Calculated properties

L10 NiFe in P4/mmm, (110) surface, 5.2 Å film by DFT (PBEsol) → magnetic moment per atom 1.77 μ_B/atom
Ni in Fm-3m, (111) surface, 5.9 Å film by revPBE → magnetic moment per atom 0.71 μ_B/atom
(11-20)-oriented hexagonal CsVBr3 surface in P6_3/mmc, 7.5 Å thick film by DFT (PBEsol) (remark: not the ground state) → magnetic moment per atom 0.60 μ_B/atom
rhombohedral Gd2O3 in R-3c by DFT (PBEsol) → magnetic moment per atom 2.80 μ_B/atom
CoNiCu, (100) film, about 12 Å thick ({0001} on the underlying hexagonal axes), with Rh for the outermost Co by r2SCAN meta-GGA → magnetic moment per atom 0.59 μ_B/atom
trigonal MnP2O6 in P-31m by LDA+U → magnetic moment per atom 0.56 μ_B/atom
orthorhombic CoFe in Cmmm by DFT (PBEsol) → magnetic moment per atom 2.13 μ_B/atom; vs experimental value: Fe0.5Co0.5 (Pm-3m): saturation moment per atom 2.42 μB (magnetization)
rhombohedral MnBi2Te4 in R-3m by r2SCAN meta-GGA → magnetic moment per atom 0.71 μ_B/atom
rhombohedral MnSnO3 in R32 by DFT (PBEsol) (remark: not the ground state) → magnetic moment per atom 0.99 μ_B/atom
(11-20)-oriented rhombohedral ordered MnS0.5Te0.5 surface in R3m, 8.3 Å thick film by DFT (PBEsol) → magnetic moment per atom 2.48 μ_B/atom
rhombohedral CoSnCl6 in R3, nanosheet, 1-layer slab by DFT-LDA → magnetic moment per atom 0.38 μ_B/atom
tetragonal FeCo2 in I4/mmm by DFT-LDA → magnetic moment per atom 1.80 μ_B/atom
tetragonal La2MnFeSi2 in P-4m2 by DFT (PBE) → magnetic moment per atom 0.34 μ_B/atom
MnPtSeS3, nanosheet by r2SCAN meta-GGA → magnetic moment per atom 0.50 μ_B/atom
orthorhombic Fe3Co in Cmmm by DFT (PBEsol) → magnetic moment per atom 2.22 μ_B/atom; vs experimental value: Fe3Co (phase not stated): saturation moment per atom 2.5 μB (approximate peak value of Fe-Co alloys near this composition)
Fe4Co in I4/mmm, (001) surface, 14.1 Å film by r2SCAN+rVV10 → magnetic moment per atom 2.57 μ_B/atom
(11-20)-oriented hexagonal CoCu surface in P-6m2, 5.0 Å thick film by DFT (PBE) → magnetic moment per atom 0.90 μ_B/atom
CoAg, (11-20) film, about 8 Å thick ({110} on the underlying cubic axes), with Rh for the outermost Ag by DFT (PBE) → magnetic moment per atom 1.10 μ_B/atom
TiCr2Mo3N6 in P-31m by revTPSS → magnetic moment per atom 0.22 μ_B/atom
NaMnP in P4/nmm, (100) surface, 11.1 Å film by DFT (PBEsol) → magnetic moment per atom 0.57 μ_B/atom
(010)-oriented monoclinic Fe2PtNi surface in C2/m, 6.7 Å thick film by DFT (PBE) → magnetic moment per atom 1.76 μ_B/atom
(111)-oriented L12 AlFe3 surface, 10.4 Å thick film by DFT (PBEsol) → magnetic moment per atom 1.64 μ_B/atom
rhombohedral V2Te3 in R-3 by HSE06 hybrid DFT → magnetic moment per atom 0.84 μ_B/atom
MoNiSi in F-43m, (110) surface, 4.0 Å film by r2SCAN meta-GGA → magnetic moment per atom 0.00 μ_B/atom